## MgCd<sub>3</sub>Te<sub>4</sub> (space group P3m1), +2% uniaxial deformation along [1-100], cell otherwise fixed
r2SCAN results
remark: without LO-TO splitting
ω<sub>max</sub>(Γ): 251 cm^-1

## Sr<sub>2</sub>Mg<sub>2</sub>ZnAg<sub>3</sub>Si<sub>4</sub> (space group Cm)
PBEsol results
density of states within about 0.4 eV of the Fermi energy: 0.378 states/eV per atom
enthalpy of mixing ΔH<sub>mix</sub> from the P-3m1 end members SrMgAg<sub>2</sub>Si<sub>2</sub> and SrMgZn<sub>2</sub>Si<sub>2</sub>: 1.547 meV/atom

## InAl<sub>3</sub>N<sub>3</sub>P (space group Amm2)
r2SCAN results
computed band gap E<sub>g</sub>: 0.00 eV

## SrBi<sub>2</sub>Se<sub>6</sub> (space group P-31m)
SCAN results
V/N: 31.6 Å3/atom

## Li<sub>2</sub>ZnThTe<sub>4</sub> (space group P2/m)
PBEsol results
V/N: 26.9 Å3/atom

## LaZnSi (space group P4/nmm), in the LaZnAl lattice
WC results
computed band gap E<sub>g</sub>: 0.00 eV

## Nb<sub>3</sub>TiCN<sub>2</sub> (space group Immm)
r2SCAN results
V/N: 11.9 Å3/atom

## CuSc<sub>3</sub>As<sub>2</sub>Te<sub>2</sub> (space group P-4m2)
optB88-vdW results
remark: doubtful: it includes the strain energy of another functional's geometry
ΔH<sub>f</sub>: -0.78 eV per atom

## Ag3SO4F (space group P-43m), -2% uniaxial strain along [110]
PBEsol results
V/N: 13.6 Å3/atom

## CaHf<sub>2</sub>Pt<sub>2</sub> (space group I4/mmm)
PET-OMat-S (machine-learned potential) results
K<sub>0</sub>: 107 GPa

## GeHgS<sub>2</sub> (space group P-3m1)
LDA results
remark: doubtful: it includes the strain energy of another functional's geometry
ΔH<sub>f</sub>: -0.22 eV per atom

## Ir<sub>3</sub>Zn (space group P4/mmm)
LDA results
density of states within about 0.2 eV of the Fermi energy: 0.690 states/eV per atom
average v<sub>F</sub>: 5.119 10⁵ m/s

## cubic perovskite CsMgCl<sub>3</sub> (space group Pm-3m), external pressure of 1 GPa
DD-RSH-CAM results
computed band gap E<sub>g</sub>: 7.39 eV
experiment: CsMgCl3 (P63/mmc) at ambient pressure: band gap = 8.5 eV

## ZrSiC2 (space group P3m1), at 7.5 GPa
HSE06 results
computed minimum direct band gap: 1.367 eV

## Ca<sub>2</sub>Cu<sub>2</sub>Ga (space group C2/m)
PBEsol results
V/N: 20.0 Å3/atom

## Ta<sub>3</sub>MoC<sub>4</sub> (space group Pmmm)
PET-MAD-S 1.6 (machine-learned potential) results
isotropic shear modulus μ (Hill approximation): 136.3 GPa
Young's modulus (Voigt–Reuss–Hill average): 349.9 GPa
Poisson's ratio (Voigt–Reuss–Hill average): 0.283
longitudinal sound velocity v<sub>l</sub> (polycrystalline): 5.873 km s⁻¹
shear sound speed (polycrystalline): 3.228 km s⁻¹
θ<sub>D</sub>^el: 483.2 K